Simulation summary

Calculations on AlAuPt2 (P4/mbm) with r2SCAN yield a volume of 15.3 Å³/atom.
With r²SCAN+U, we obtain for ReCuO4 (P21/c) a bulk modulus of 55 GPa. Experimentally, ReCuO4 (I41cd) has a bulk modulus of 26 GPa (295 K, synchrotron X-ray diffraction in a diamond anvil cell with helium).
With r2SCAN, we obtain for the TaYN2(110) surface (Pnma) a surface energy of 1.81 J/m2.
With r²SCAN+rVV10, we obtain for GdSc30NbTe16S32 (P1) (remark: the magnetic order is undecided) a net magnetic moment of 0.06 μB/atom.
Calculations on Cs6Ta3Ni3Zn4As10 (P-4m2) with r²SCAN+rVV10 yield a net magnetic moment of 0.00 μB/atom.
Calculations on V3NiCsO9 (P-6c2) with r2SCAN (remark: the magnetic order is undecided) yield a largest atomic moment of 1.62 μB, a magnetisation of 0.10 T and a lead of parallel spins over the best other order of 0.0 meV per magnetic atom.
With r2SCAN, we obtain for L12 Al3Sc a net magnetic moment of 0.00 μB/atom.
Calculations on the GaNi3Mg2(11-23) surface (R-3m) (non-spin-polarized) with r2SCAN yield a work function of 4.14 eV.
With HSE06, we obtain for InBi3S6 (R3m) a computed band gap of 1.46 eV.
Calculations on the Al2CuCsTe4(101) surface (Ima2) with r²SCAN+rVV10 yield a surface energy of 0.30 J/m2.
Calculations on the GeOF2(011) surface (Pnma) with r²SCAN+rVV10 yield a surface energy of 0.39 J/m2.
With r2SCAN, we obtain for W7In8Se15S7 (R3) (elements: metals) an energy of the cheapest swap of two unlike atoms of 8.80 eV.